{"formula": "Ti4Co16CuNi3", "sg": "P-43m, #215", "xc": "DFT-r2SCAN", "remark": "doubtful", "electronic DOS in a window of about ±0.4 eV centered on the Fermi energy [states/eV per atom]": 0.976, "spin polarization near E_F [%]": -59.09, "highest spin moment of any atom [Bohr magnetons]": 1.777, "energy relative to the composition-weighted average of TiCo4Cu and TiCo4Ni in their F-43m forms [meV/atom]": -1.604}
{"formula": "TiTa", "sg": "Cmmm", "case": "(100) surface, 6.9 Å film", "xc": "DFT-r2SCAN", "remark": "doubtful: the cells may differ in a second way, such as a distortion that only some of them made, so their differences needn't come from the stated change", "z_max − z_min of the slab's atomic positions [Å]": 4.600}
{"formula": "Rh2CoSe6(100) surface", "sg": "C2/m, #12", "case": "t_film = 9.1 Å", "xc": "HISS", "calculated electronic band gap [eV]": 0.00}
{"formula": "MgScPdNi", "sg": "F-43m, #216", "case": "neutral Pd on the Ni site (Pd_{Ni}), 32-site supercell, all Δμ = 0 relative to the elemental phases", "xc": "GAM", "formation energy E_f [eV]": -0.89}
{"formula": "KBr2(010) surface", "sg": "C2/m, #12", "case": "t_film = 9.8 Å", "xc": "HSEsol", "EA [eV]": 3.74}
{"formula": "Nb3W2Mo", "sg": "P4mm", "xc": "PET-OMAD-S (machine-learned potential)", "bulk modulus [GPa]": 207}
{"formula": "CaAu3Zn3", "sg": "P63/m", "case": "(11-20) surface, 8.3 Å film", "xc": "DFT (LDA)", "WF [eV]": 3.90}
{"formula": "ordered Cd0.125Hg0.75Zn0.125S", "sg": "P-42m, #111", "case": "neutral Zn on the Hg site (Zn_{Hg}) (site 3 of 3), supercell size: 32 atoms", "xc": "DFT-r2SCAN", "mean radial displacement of the defect's first coordination shell (positive outward) [Å]": -0.178, "maximum host-atom displacement [Å]": 0.181}
{"formula": "MgLaSc2Pd4(11-20) surface", "sg": "R-3m, #166", "case": "t_film = 9.1 Å", "xc": "r2SCAN+D3(BJ)-ATM", "electronic DOS in a window of about ±0.2 eV centered on the Fermi energy [states/eV per atom]": 0.622}
{"formula": "half-Heusler ZrPdGe(110) surface", "sg": "F-43m, #216", "case": "t_film = 10.8 Å", "xc": "mTASK", "calculated E_g (direct) [eV]": 0.335}
{"formula": "Sc2FeAg(110) surface", "sg": "P4/mmm, #123", "case": "t_film = 8.8 Å", "xc": "DFT (LDA)", "remark": "doubtful", "electronic DOS in a window of about ±0.2 eV centered on the Fermi energy [states/eV per atom]": 1.006}
{"formula": "Ca2LaFeO6", "sg": "R-3, #148", "case": "Fe-site Co (Co_{Fe}), 1/4 substitution", "xc": "DFT-r2SCAN", "remark": "not the ground state", "net magnetic moment of the simulation cell (spin only) [Bohr magnetons]": 11, "highest spin moment of any atom [Bohr magnetons]": 2.559}
{"formula": "K2Li2SnTe4(110) surface", "sg": "Fmm2, #42", "case": "t_film = 17.3 Å", "xc": "MACE-MPA-0+D3(BJ) (machine-learned potential)", "specific surface energy [J/m2]": 0.32}
{"formula": "HfPtPd2", "sg": "P4/mmm, #123", "case": "neutral Hf-site vacancy (V_{Hf}), supercell size: 32 atoms", "xc": "DFT-HSE06", "electronic DOS in a window of about ±0.4 eV centered on the Fermi energy [states/eV per atom]": 0.334}
{"formula": "ordered Cs0.25Rb0.25K0.5Cl", "sg": "P2/m, #10", "case": "neutral Rb on the Cs site (Rb_{Cs}), 32-site supercell, all Δμ = 0 relative to the elemental phases", "xc": "DFT-PBEsol", "formation energy E_f [eV]": 0.02}
{"formula": "CoSi", "sg": "Pnma", "case": "(100) surface, 5.3 Å film", "xc": "DFT (LDA)", "electronic DOS in a window of about ±0.2 eV centered on the Fermi energy [states/eV per atom]": 1.155, "spin polarization near E_F [%]": -39.17, "highest spin moment of any atom [Bohr magnetons]": 0.777}
{"formula": "Nb4Mo5", "sg": "P-3m1, #164", "case": "Nb-site W (W_{Nb}) (next to 8 Mo and 6 Nb), 1/16 substitution", "xc": "DFT-PBEsol", "substitutional energy [eV]": 0.14}
{"formula": "Al3AsSb2(10-10) surface", "sg": "P63mc, #186", "case": "t_film = 7.3 Å", "xc": "rSCAN", "IP [eV]": 5.13}
{"formula": "Ba2TeH2(100) surface", "sg": "I4/mmm, #139", "case": "t_film = 13.0 Å", "xc": "HISS+SOC", "calculated E_g (direct) [eV]": 1.017}
{"formula": "KTaO3 (potassium metatantalate)", "sg": "R-3, #148", "case": "(11-20) surface plane, t_film = 5.4 Å", "xc": "DFT-HSE06", "calculated electronic band gap [eV]": 5.74, "measured": "bulk KTaO3 (Pm-3m): band gap 3.5 eV (powder, diffuse reflectance)"}
{"formula": "Zr2Ti3NbN6", "sg": "P3m1, #156", "xc": "MS0", "electronic DOS in a window of about ±0.4 eV centered on the Fermi energy [states/eV per atom]": 0.385}
{"formula": "In2S3 (diindium trisulfide)", "sg": "Fddd, #70", "xc": "HISS", "calculated electronic band gap [eV]": 2.20, "measured": "In2S3 (β, I41/amd): band gap 2.1 eV (indirect)"}
{"formula": "WSn3S5Se3", "sg": "Cm, #8", "xc": "SCAN+rVV10", "electronic DOS in a window of about ±0.4 eV centered on the Fermi energy [states/eV per atom]": 0.385}
{"formula": "MgIn2SiO6", "sg": "I4/m, #87", "xc": "DFT-PBEsol", "highest Gamma-point phonon wavenumber of the calculated cell [cm^-1]": 914.0}